Calculated properties

When TiFe (Pm-3m) is measured, the volume is 13.18 Å³/atom (diffraction). Within HSEsol, cubic TiFe (Pm-3m, #221) is found to have a volume of 13.9 Å^3/atom.

Heusler Pd<sub>2</sub>TiSn (Fm-3m, #225) was studied in DFT (LDA), where its volume equals 15.8 Å^3/atom.

Experiment gives MgCr2O4 (Fd-3m) a formation enthalpy of -426.3 kcal/mol (298 K). spinel magnesium chromite was studied in rev-vdW-DF2, where its formation enthalpy equals -2.37 eV per atom.

As measured, MgSiO3 (enstatite, Pbca) has a band gap of 8.8 eV (300 K, normal-incidence specular reflectance). akimotoite (magnesium metasilicate) (R-3, #148) was studied in r2SCAN0, where its theoretical minimum vertical gap between the valence and conduction bands equals 9.86 eV.

When Pd(IO3)2 (Pbca) is measured, the volume is 14.76 Å³/atom (293 K, diffraction). Pd(IO3)2 (Pbca) was studied in BLYP (remark: it relaxed far from the starting structure), where its volume equals 19.4 Å^3/atom.

Experimentally, ZnS (F-43m) has a static permittivity of 8.37 (300 K). sphalerite (zinc monosulfide) was studied in DFT (r2SCAN), where its low-frequency dielectric constant equals 8.5.

cubic ytterbium dialuminide (Fd-3m, #227) was studied in hybrid DFT (HSE06), where its formation enthalpy equals -0.37 eV per atom.

LaVI5O16 (P21/c) was studied in r2SCAN0, where its theoretical VBM–CBM gap equals 4.98 eV.

Measurements on CsTmCdTe3 (Cmcm) find a volume of 36.54 Å³/atom (293 K, diffraction). CsTmCdTe3 (Cmcm) was studied in DFT (LDA), where its volume equals 33.9 Å^3/atom.

Within HISS, stannite copper cobalt tin sulphide (using the r²SCAN-relaxed structure) is found to have a theoretical VBM–CBM gap of 2.00 eV.

As measured, BiVO4 (I41/amd) has a = 7.307, c = 6.466 Å. tetragonal zircon bismuth vanadium tetraoxide was studied in revTPSS, where its cell parameter a equals 7.348 Å and its unit-cell edge length c equals 6.435 Å.

When ZnO (P63mc) is measured, the highest zone-centre phonon is 552 cm⁻¹ (the silent B1 mode, at 10 K, by inelastic neutron scattering, on a single crystal). Within DFT (PBE), wurtzite zinc monoxide (P6<sub>3</sub>mc, #186) (remark: without LO-TO splitting) is found to have a highest optical phonon frequency at Γ of 509 cm^-1.

In the lab, TiNiSn (F-43m) shows a = 5.937 Å (diffraction). Within r2SCAN+D3, half-Heusler titanium nickel stannide is found to have a cell parameter a of 5.874 Å.

Within LAK, CoBr2 (P-3m1) is found to have an elastic modulus C<sub>33</sub> of 26.3 GPa, an elastic modulus C<sub>44</sub> of 4.3 GPa and an elastic modulus C<sub>66</sub> of 17.6 GPa.

Experiment gives LuPO4 (I41/amd) a C33 of 382 GPa (Brillouin scattering), a C44 of 84.6 GPa (Brillouin scattering) and a C66 of 21.7 GPa (Brillouin scattering). zircon-type LuPO4 (I41/amd) was studied in r2SCAN+D3, where its elastic modulus C<sub>33</sub> equals 402 GPa, its elastic modulus C<sub>44</sub> equals 88.1 GPa and its elastic modulus C<sub>66</sub> equals 23.4 GPa.

elpasolite cesium sodium iron chloride was studied in DFT (LDA), where its formation enthalpy equals -1.66 eV per atom.

In the lab, KBH4 (P42/nmc) shows a = 4.7, c = 6.598 Å (10 K, X-ray powder diffraction). Within r2SCAN0, beta-potassium tetrahydridoborate is found to have a cell parameter a of 4.671 Å and a unit-cell edge length c of 6.549 Å.

In the lab, Y2SiO5 (C2/c) shows an electronic permittivity of 3.11 (least principal value, infrared generalized ellipsometry). X2-Y2SiO5 (C2/c) was studied in PBE0, where its electronic dielectric constant equals 3.14.

Experimentally, K2O2 (Cmce) has a volume of 19.10 Å³/atom (diffraction). Within DFT (PBEsol), K2O2 (Cmce) is found to have a volume of 18.5 Å^3/atom.

Within BLYP, trigonal TlAgSe<sub>2</sub> (P-31m, #162) is found to have a magnetic moment per atom of 0.00 μB per atom.

Experimentally, CeVO4 (I41/amd) has a band gap of 1.8 eV (powder, diffuse reflectance). CeVO4 (I41/amd) was studied in HSE06+D3, where its theoretical VBM–CBM gap equals 2.01 eV.

Within rev-vdW-DF2, PrFe4P12 (Im-3) (remark: 4f moments left out) is found to have a magnetic moment per atom of 0.00 μB per atom.

trigonal barium nickel tantalate (P-3m1, #164) was studied in r2SCAN+rVV10, where its formation enthalpy equals -3.12 eV per atom.

When TiCoSn (F-43m) is measured, the saturation moment per atom is 0.119 μB (C1_b half-Heusler). TiCoSn (F-43m) was studied in revPBE+D3, where its magnetic moment per atom equals 0.27 μB per atom.

When Cd3P2 (P42/nmc) is measured, the band gap is 0.55 eV (bulk). alpha-tricadmium diphosphide (P4<sub>2</sub>/nmc, #137) (using the r²SCAN-relaxed structure) was studied in G₀W₀@r2SCAN, plus r2SCAN's shift by spin-orbit coupling, where its theoretical VBM–CBM gap equals 0.44 eV.

Measurements on Ba2YGaTe5 (Cmc21) find a band gap of 1.08 eV (powder, diffuse reflectance). Ba2YGaTe5 (Cmc21) (on the r2SCAN+rVV10 structure) was studied in CAM-B3LYP, where its theoretical minimum vertical gap between the valence and conduction bands equals 3.42 eV.

As measured, BaO (Fm-3m) has a shear modulus of 35.55 GPa (rock salt, single crystal, 298 K, Hill average from single-crystal constants, ultrasonic pulse), a Poisson's ratio of 0.287 (rock salt, 296 K, adiabatic, Hill average of single-crystal constants, ultrasonic pulse), a C11 of 125.7 GPa (single crystal, 293 K, ultrasonic) and a C12 of 50 GPa (experimental value quoted from Madelung's handbook). rock-salt baria was studied in DFT (r2SCAN), where its modulus of elasticity in shear (isotropic) equals 37.3 GPa, its Young's modulus of a randomly oriented polycrystal equals 96.1 GPa, its ν<sub>iso</sub> equals 0.289, its elastic modulus C<sub>11</sub> equals 132 GPa, its elastic modulus C<sub>12</sub> equals 48.0 GPa and its elastic modulus C<sub>13</sub> equals 48.0 GPa.

When RuO2 (P42/mnm) is measured, the band gap is 0 eV (a metal, no gap). Within hybrid DFT (HSE06), RuO2 (P42/mnm) is found to have a theoretical VBM–CBM gap of 0.60 eV.

zincochromite (zinc chromite) was studied in revPBE+D3, where its electronic dielectric constant equals 5.95.

Experiment gives InP (F-43m) a longitudinal speed of sound of 5.13 km/s (zincblende, 300 K), a transverse speed of sound of 3.103 km/s (zincblende, 300 K, one of two shear modes) and a Debye temperature of 425 K (quoted as acoustic-phonon Debye temperature, approximate). cubic indium monophosphide (F-43m, #216) was studied in revPBE, where its longitudinal elastic wave velocity equals 4.64 km/s, its transverse acoustic velocity equals 2.62 km/s and its Debye temp. equals 287 K.

As measured, Ag2SO4 (Fddd) has a formation enthalpy of -170.5 kcal/mol, or -1.056 eV/atom (298 K). orthorhombic disilver sulfate was studied in r2SCAN0, where its formation enthalpy equals -1.07 eV per atom.

Within r2SCAN-L, L21 Pd<sub>2</sub>ZrAl is found to have a formation enthalpy of -0.76 eV per atom.